- orthorhombic tungsten molybdenum nitride (WMoN$_{2}$) [Imm2], +1% uniaxial strain along [100], other dimensions held: PBEsol strain-induced change in total energy 1.853 meV atom⁻¹, σ$_{uniaxial}$ (tensile > 0) 6.293 GPa
- hexagonal indium monosulfide [P-6m2]: PBE0 calculated band gap E$_{g}$ 2.17 eV; vs expt.: InS (Pnnm): band gap 1.9 eV (single crystal, 300 K, optical measurements)
- zinc-blende GaSb [F-43m], +2% biaxial strain in the (001) plane: LDA (remark: without LO-TO splitting) highest-frequency Γ mode without LO–TO splitting 224 1/cm; vs expt.: GaSb (F-43m): highest zone-centre phonon 226 cm⁻¹ (by Raman scattering, on a bulk sample)
- zirconium tin platinum sulfide (Zr$_{2}$SnPtS$_{8}$), atomically thin sheet: LAK E$_{vac}$ − E$_{CBM}$ 5.28 eV
- hexagonal indium bismuth sulfide (InBiS$_{2}$) [P-6m2]: PBEsol V/N 27.7 Å³ per atom
- ferroelectric LiNbO3 [R3c], -1.5% biaxial strain in the (0001) plane: HSE06@PBE calculated band gap E$_{g}$ 5.48 eV; vs expt.: unstrained LiNbO3 (R3c): band gap 4.09 eV (UV absorption edge)
- MgCuO2 [Pmn2_1]: PBE average DOS within approximately ±0.2 eV of the Fermi level 0.667 states/eV per atom, spin polarization near the Fermi level -62.27 %, highest spin magnetic moment among all atomic sites 0.528 μB
- rhombohedral indium aluminum oxide (InAl$_{3}$O$_{6}$) [R3], +2.4% biaxial strain in the (0001) plane, other dimensions held: PBEsol (remark: doubtful) hole effective mass m$_{h}$* harmonically averaged over directions 2.829 m₀, strain-induced change in total energy 17.70 meV atom⁻¹
- zinc-blende gallium bismuthide [F-43m]: PBE V/N 33.6 Å³ per atom
- orthorhombic B$_{4}$N$_{3}$P [Amm2]: r²SCAN+rVV10 lattice parameter a 2.670 Å, unit-cell parameter b 13.41 Å, cell parameter along the c axis 9.413 Å, density ρ 2.291 g/cc, avg. NN distance r$_{NN}$ 1.524 Å
- TaWMo6 [Pm], +1% biaxial strain in the (001) plane: TPSS average DOS within approximately ±0.2 eV of the Fermi level 0.539 states/eV per atom
- trigonal rhenium molybdenum tungsten oxide (ReMoWO$_{9}$) [P3m1]: PBE calculated band gap E$_{g}$ 0.00 eV
- tetragonal tin monosulfide [P4/nmm]: HSE06 calculated band gap E$_{g}$ 0.63 eV; vs expt.: SnS (orthorhombic, Pnma): band gap 1.09 eV (300 K, direct)
- monoclinic magnesium zinc tungsten oxide (MgZnW$_{2}$O$_{8}$) [P2], +3% biaxial strain in the (001) plane: PBE lattice parameter a 4.880 Å, unit-cell parameter b 5.954 Å, cell parameter along the c axis 4.883 Å, density ρ 6.853 g/cc, avg. NN distance r$_{NN}$ 1.891 Å, shortest W–neighbor distance in the first coordination shell 1.808 Å
- trigonal Pd$_{3}$AuSn$_{2}$ intermetallic [P-3m1]: PW91 V/N 18.1 Å³ per atom
- monoclinic niobium tungsten vanadium silicide (NbW$_{2}$VSi$_{5}$) [Cm]: r²SCAN E$_{f}$ -0.24 eV atom⁻¹
- 4H-zinc sulfide [P6$_{3}$mc], started as P63mc: PBEsol E$_{f}$ -0.91 eV atom⁻¹; vs expt.: ZnS (sphalerite, F-43m): formation enthalpy -206 kJ/mol, or -1.068 eV/atom (298 K)
- hexagonal NbPBr [P-6m2]: rSCAN average DOS within approximately ±0.4 eV of the Fermi level 0.643 states/eV per atom
- Li2BiNbO6 [R-3], +1% biaxial strain in the (0001) plane, other dimensions held: HSE06@PBE calculated band gap E$_{g}$ 2.57 eV
- monoclinic IrPt$_{3}$Ge$_{2}$Si$_{2}$ [Pm]: rev-vdW-DF2 calculated band gap E$_{g}$ 0.00 eV
- cubic calcium pyroniobate [Fd-3m], +1% biaxial strain in the (110) plane: PBEsol density ρ 4.396 g/cc, avg. NN distance r$_{NN}$ 2.052 Å, shortest Ca–neighbor distance in the first coordination shell 2.257 Å, maximum first-shell Ca–neighbour separation r$_{max}$ 2.269 Å, relative change in the (110) interplanar spacing -0.563 %; vs expt.: unstrained Ca2Nb2O7 (phase not stated): density 4.39 g/cm³
- rhombohedral tantalum titanium carbide (TaTiC$_{2}$) [R-3m], +1.2% uniaxial strain along [1-100]: PBE V/N 10.8 Å³ per atom
- tetragonal barium titanium oxide (Ba$_{3}$TiO$_{5}$) [I4/mcm]: HSE06 calculated band gap E$_{g}$ 4.12 eV
- GeSi5N8 [Pm], -3% biaxial strain in the (001) plane: PET-MAD-S 1.6 (machine-learned potential) V/N 10.3 Å³ per atom
- cubic CeSn$_{3}$ intermetallic [Pm-3m]: PBEsol bulk modulus B$_{0}$ 72 GPa; vs expt.: bulk modulus 55 GPa
- rhombohedral AuAlNCl [R3m]: PBE+D3(BJ) E$_{f}$ 0.22 eV atom⁻¹
- GeBiSbSe$_{4}$, atomically thin sheet: PBE E$_{vac}$ − E$_{CBM}$ 4.77 eV
- molybdenum trioxide-II: rVV10 V/N 12.9 Å³ per atom; vs expt.: MoO3 (Pnma): volume 12.68 Å³/atom (diffraction)
- Sr2HfRuO6 [I4/m]: r²SCAN lattice parameter a 5.643 Å, cell parameter along the c axis 8.078 Å, density ρ 7.111 g/cc, avg. NN distance r$_{NN}$ 2.124 Å
- monoclinic Co$_{4}$GeSi$_{3}$ [P2$_{1}$], at 2.5 GPa: PBEsol average DOS within approximately ±0.4 eV of the Fermi level 0.385 states/eV per atom
- rhombohedral silver tantalum phosphide (AgTaP$_{2}$) [R-3m]: vdW-DF-C09 V/N 16.8 Å³ per atom
- SnCS4 [C2/m]: MACE-MPA-0 (machine-learned potential) E$_{f}$ 0.14 eV atom⁻¹